Computed values

| Formula | Symmetry | System | Theory | Energy of formation [eV/atom] | measured |
|---|---|---|---|---|---|
| rhombohedral Li₃Al₂ intermetallic | R3̄m | - | r2SCAN+D3 | -0.2 | - |
| sphalerite (ZnS) | - | - | r2SCAN+rVV10 | -1.0 | formation enthalpy = -206 kJ/mol (sphalerite, 298 K) |
| monoclinic TaNi₃ | - | - | DFT (PBEsol) | -0.4 | - |
| Ni2NbAl | Fm-3m | - | DFT (PBEsol) | -0.4 | - |
| tetragonal LuAg₂ intermetallic | I4/mmm | - | r2SCAN+rVV10 | -0.3 | - |
| hexagonal LaBr₃ | - | - | r2SCAN meta-GGA | -2.3 | formation enthalpy = -208 kcal/mol (298 K) |
| orthorhombic NaBaP₃O₉ | P2₁2₁2₁ | - | rVV10 | -2.5 | - |
| columbite CaNb₂O₆ | - | - | optB88-vdW | -3.2 | formation enthalpy = -2664 kJ/mol (powder, 298.15 K) |
| ThSi2-type BaGe₂ | - | - | HSE06+D3 | -0.6 | - |
| Heusler Ni₂VSn | Fm3̄m | - | DFT-LDA | -0.1 | - |
| trigonal cerium oxide (Ce₂O₃) | P3̄m1 | - | r2SCAN0 | -3.8 | formation enthalpy = -1796.2 kJ/mol (298 K) |
| cubic NiO | - | - | DFT-LDA | -0.8 | formation enthalpy = -57.5 kcal/mol, or -1.25 eV/atom (298 K) |
| trigonal calcium zinc phosphide (CaZn₂P₂) | P3̄m1 | - | optB88-vdW | -0.8 | - |
| monoclinic NiSO₄·H₂O | C2/c | - | DFT (PBE) | -1.1 | - |
| double perovskite Ca₂AlTaO₆ | - | - | HSE06, corrected for spin-orbit coupling | -3.2 | - |
| monoclinic Pb₂NbO₂(SeO₃)₂Cl | P2₁ | - | vdW-DF3-opt2 | -1.6 | - |
| bismuthinite (Bi₂S₃) | Pnma | - | r2SCANh | -0.4 | formation enthalpy = -143 kJ/mol |
| pyrite-type MnTe₂ | - | - | HSE06, corrected for spin-orbit coupling | -0.5 | formation enthalpy = -125.6 kJ/mol, or -0.4339 eV/atom |
| cubic YbCd₆ intermetallic | I23 | - | revPBE+D3 | -0.2 | - |
| monoclinic indium bromide (InBr₃) | C2/m | - | r2SCAN+rVV10 | -1.0 | formation enthalpy = -428.9 kJ/mol, or -1.111 eV/atom (298 K) |
| AlB2-type YB2 | P6/mmm | - | DFT (PBEsol) | -0.6 | - |
| monoclinic KOH | P2₁/c | - | MACE-MPA-0 (a learned potential that was trained on PBE), at its own relaxed structure and not DFT's | -1.3 | KOH (P21/m): formation enthalpy = -102.02 kcal/mol (291 K) |
| alpha-Pt₂Si | - | - | OFR2 | -0.7 | formation enthalpy = -0.64 eV/atom (298.15 K, calorimetry) |
| B2 ScAu | - | geometry: r2SCAN | RPA | -0.8 | formation enthalpy = -152 kJ/mol |